Computed values

Formula	Space group	System	Functional	Volume [Å³ per atom]	experiment
zinc-blende ZnS	-	-0.5% biaxial strain in the (111) plane	Stillinger-Weber (force field)	19.7	unstrained ZnS (F-43m): volume 19.78 Å³/atom (diffraction)
Mg2STe	I-42d	at 2 GPa	DFT-r2SCAN	26.5	-
trigonal ZrTiS4	P-3m1, No. 164	-1.5% biaxial strain in the (0001) plane	r2SCAN+rVV10	20.6	-
monoclinic Na2Ga2SSe3	C2, No. 5	-	DFT-HSE06	25.8	-
MnGa4	Im-3m	at 2 GPa	DFT-HSE06	17.6	-
rhombohedral Sn2GeSe6	R-3, No. 148	-	vdW-DF2	28.6	-
tetragonal SrSnSSe	P4/mmm, No. 123	-	DFT-HSE06	27.7	-
hexagonal LuSH	P63/mmc, No. 194	-	PET-OMat-S (machine-learned potential)	14.1	-
monoclinic Sr2Cd4AlInSi2	C2, No. 5	at 0.5 GPa	HISS	23.6	-
monoclinic TlLiCd3O4	Cm, No. 8	-	MACE-MPA-0 (machine-learned potential)	16.0	-
monoclinic Pb2Zn2STe3	Pm, No. 6	-	PET-OMat-S (machine-learned potential)	31.0	-
orthorhombic RhTaO4	Cmmm, No. 65	-	DFT-PBEsol	11.0	-